Computed values

Compound & Space group & Case & Method & Remark & Result & experiment \\
\hline
SiSn & R-3m & Al substituting for Sn, 25% Al & LDA & - & density of states within about 0.4 eV of the Fermi level 0.239 states/eV per atom & - \\
WSiC$_{2}$ & P3m1, no. 156 & neutral Cu interstitial, 36-atom cell, chemical potentials of the pure elements & MACE-MPA-0 (machine-learned potential) & doubtful & defect formation energy 2.60 eV & - \\
Sn$_{2}$HfSiO$_{8}$ & Cmmm, no. 65 & O-site N (next to 1 Si), site fraction 1/16 & HSE06@PBE & - & computed gap between filled and empty levels 3.008 eV; net spin moment of the cell 1 μB; largest spin moment on one atom 0.292 μB & - \\
(11$\bar{2}$0) rhombohedral AgSbTe$_{2}$ surface & - & 4.4-Å-thick slab & GGA-PBE & - & ionization energy 4.36 eV & - \\
MoSi3C4 & P3m1 & (11-20) surface, 7.7 Å film & rev-vdW-DF2 & - & work function 4.94 eV & - \\
ZrTiSi2 & Pmc21 & neutral Zr vacancy, 32-atom cell, from the pure elements & PET-OMat-S (machine-learned potential) & - & defect formation energy 3.43 eV & - \\
ordered Sn$_{0.1}$Si$_{0.4}$Ge$_{0.5}$ & Cm, no. 8 & - & LDA & - & lattice constant a 13.15 Å; lattice constant b 3.966 Å; lattice constant c 9.721 Å & - \\
titanium palladium platinum silicide (Ti$_{4}$PdPt$_{3}$Si$_{4}$) & P$\bar{4}$3m, no. 215 & - & r²SCAN & - & density 8.197 g/cm³; mean distance to the nearest neighbour 2.532 Å; lattice constant a 5.864 Å; mean distance from Si to its 4 nearest neighbours 2.539 Å & - \\
barium tantalum sulfide (BaTaS$_{3}$) & P6$_{3}$/mmc, no. 194 & neutral S monovacancy, supercell size: 30 atoms & GGA-PBE & - & mean outward shift of the defect site's first shell of neighbours 0.155 Å; largest shift of a host atom 0.204 Å & - \\
copper magnesium sulfide (CuMgS$_{2}$) & C2/m, no. 12 & (100) surface, 13.3-Å-thick slab & GGA-PBEsol & - & computed band gap 0.00 eV & - \\
Au-Cu compound AuCu$_{2}$ & P$\bar{3}$m1, no. 164 & - & GGA-PBE & doubtful & density of states within about 0.4 eV of the Fermi level 0.323 states/eV per atom & - \\
Ti & Cmmm, no. 65 & Hf substitutional (14-fold site), 4.17% Hf doping, +3% biaxial strain in the (10$\bar{1}$0) plane & GGA-PBE & - & density of states within about 0.4 eV of the Fermi level 1.205 states/eV per atom & - \\
wilkmanite (Ni$_{3}$Se$_{4}$) & - & (110) surface, 6.9-Å-thick slab & GGA-PBE & - & density of states within about 0.2 eV of the Fermi level 0.529 states/eV per atom & - \\
MgSiTe3 & R3m & Bi at the Si position, 1-in-7 replacement & rVV10 & - & lattice constant a 4.058 Å; lattice constant c 30.56 Å; mean distance from the doped site to its 6 nearest neighbours 3.126 Å; change in volume per atom 1.985 % & - \\
Ca6As2ICl2Br3 & Pmm2 & - & SevenNet-l3i5 (machine-learned potential) & - & volume 30.3 Å³/atom & - \\
(010) MnP-type PdSi surface & - & 3.5-Å-thick slab & revPBE & - & computed band gap 0.00 eV & bulk PdSi (B31, Pnma): band gap 0 eV (a metal, no gap) \\
(001) ordered Hf$_{0.2}$Ti$_{0.8}$N surface & Immm, no. 71 & 22.9-Å-thick slab & GGA-PBE & - & surface energy 2.59 J/m2 & - \\
molybdenum titanium carbide (MoTiC$_{2}$) & P$\bar{6}$m2, no. 187 & (11$\bar{2}$0) surface, 3.6-Å-thick slab & r²SCAN & - & work function 3.96 eV & - \\
manganese vanadium oxide (Mn$_{2}$V$_{2}$O$_{7}$) & C2/m, no. 12 & - & AM05 & - & volume 12.1 Å³/atom & volume 12.85 Å³/atom (diffraction) \\
Mg$_{3}$Li$_{2}$As$_{2}$Se & P4/mmm, no. 123 & Se-site I, site fraction 1/4 & PBE+D3(BJ) & doubtful: it includes the strain energy of another functional's geometry & substitution energy 0.91 eV & - \\
AlInGa4P4As2 & Cm & - & GGA-PBE & - & mean electron mass 0.10 m_e & - \\
tantalum niobium carbide (Ta$_{2}$NbC$_{3}$) & I4/mmm, no. 139 & (001) surface, 6.7-Å-thick slab & GGA-PBE & - & mean distance to the nearest neighbour 2.167 Å; distance between the film's outermost nuclei 4.668 Å; shortest distance between two atoms 2.089 Å & - \\
Co-Pd compound Co$_{3}$Pd & Imm2, no. 44 & (100) surface, 5.1-Å-thick slab & GGA-PBEsol & - & density of states within about 0.2 eV of the Fermi level 1.249 states/eV per atom; spin polarisation near the Fermi level -74.06 %; largest spin moment on one atom 1.998 μB & - \\
Cs$_{2}$SiCl$_{5}$F & I4mm, no. 107 & - & r²SCAN & - & mean electron mass 0.68 m_e & - \\